First-principles data

* BiInTe (P-3m1): HSE06 calculated bandgap 0.00 eV
* Lu(SeO3)F (P21/m): HSE06 calculated bandgap 5.41 eV
* La2S3 (Pnma), start: r²SCAN: GW (G₀W₀@r2SCAN) calculated bandgap 2.06 eV [experiment: La2S3 (phase not stated): band gap 2.7 eV]
* AsNbO5 (P4/n): r2SCANh calculated bandgap 4.68 eV
* Sc2Ir3Al (Cmmm): r2SCAN calculated bandgap 0.00 eV
* MoO6Sc2 (P42/mnm): HSE06 calculated bandgap 3.16 eV
* Ga2Te3 (Cc): DD-r2SCANH with spin-orbit coupling calculated bandgap 1.27 eV [experiment: Ga2Te3 (sphalerite, F-43m): band gap 1.35 eV (298 K)]
* SbPO4 (P21/m): HSE06 calculated bandgap 5.46 eV
* wolframite InO4Ta (P2/c): DD-r2SCANH with spin-orbit coupling calculated bandgap 6.22 eV
* Cu24P7S16Se16Ta (Cm): r2SCANh calculated bandgap 1.60 eV
* Al4BaSe7 (Pmn21): HSE06 calculated bandgap 3.41 eV
* monoclinic GeP (C2/m): HSE06 calculated bandgap 1.11 eV [experiment: band gap 0.9 eV]